Task: estimate the Tersoff (force field) result for wurtzite GaN (space group P63mc, no. 186) (+1.5% [11-20] uniaxial strain) (remark: without LO-TO splitting).
Answer: highest-frequency Γ mode without LO–TO splitting 782 cm-1
Measurements on unstrained GaN (P63mc) find a highest zone-centre phonon of 692 cm⁻¹ (300 K, inelastic x-ray scattering).

Q: What does r²SCAN+D3(BJ) give for La2ReO5 (space group P4/n, no. 85)?
A: The electron band mass is 1.17 m0.

Q: What does DFT-PBE give for Ti2PtCu (space group P4/mmm, no. 123)?
A: The N(E) within ~0.2 eV of E_F is 1.269 states/eV per atom.

Q: What does DFT-r2SCAN give for NaFeHf2O6 (space group Amm2, no. 38) (remark: not the ground state; doubtful)?
A: The electron band mass is 5.03 m0.

Task: estimate the PET-OMat-S (machine-learned potential) result for ordered Zr0.5Ti0.5O2 (space group P63mc, no. 186).
Answer: atomic volume 27.9 Å³/atom

Q: What does DFT (LDA) give for Sc3Hf2N3O4 (space group Immm, no. 71) (remark: doubtful: it includes the strain energy of another functional's geometry)?
A: The formation energy is -2.74 eV/atom.

Q: What does DFT-PBE give for InScAl2N4 (space group P3m1, no. 156)?
A: The second-order elastic constant C13 is 101.3 GPa, the second-order elastic constant C33 is 262.0 GPa and the second-order elastic constant C44 is 53.55 GPa.

Q: What does DFT-PBE give for CsRbPtCl3Br3 (space group R3m)?
A: The G_H is 4.89 GPa, the polycrystalline Young's modulus (Hill) is 12.41 GPa, the second-order elastic constant C11 is 15.94 GPa, the second-order elastic constant C12 is 5.70 GPa and the second-order elastic constant C13 is 5.30 GPa.

Q: What does AM05 give for TiRuO4 (space group P-421m, no. 113) (+0.5% [001] uniaxial strain)?
A: The N(E) within ~0.4 eV of E_F is 0.532 states/eV per atom.

Q: What does DFT-PBEsol give for BAlAsN (space group P3m1, no. 156)?
A: The atomic volume is 12.4 Å³/atom.

Task: estimate the MEAM (force field) result for TiNi (space group R-3m, no. 166) (at p = 9 GPa).
Answer: atomic volume 12.8 Å³/atom
Experimentally, TiNi (P21/m) at ambient pressure has a volume of 13.73 Å³/atom (diffraction).

Q: What does DFT-PBEsol give for InBN2 (space group P3m1, no. 156) (at p = 4 GPa)?
A: The atomic volume is 10.1 Å³/atom.